Formula, Space group, System, Theory, Calculated electronic band gap [eV], measured
Li2AgAuHfS4, #23, -, B1WC, 2.33, -
chalcopyrite BeGeN2, -, -, LC-ωPBE+SOC, 9.64, "BeGeN2 (Pmc21): band gap = 4.9 eV (powder, diffuse reflectance)"
Ga2AlP2As, #119, "biaxially strained by -2.25% in the (001) plane, cell otherwise fixed", DD-RSH-CAM, 1.93, -
ScAl2N3, #119, -, DFT (PBEsol), 2.33, -